PBEsol predicts that crednerite CuMnO₂ has a mean atomic volume of 11.2 Å^3/atom. Measurements on CuMnO2 (C2/m) find a volume of 11.38 Å³/atom (diffraction).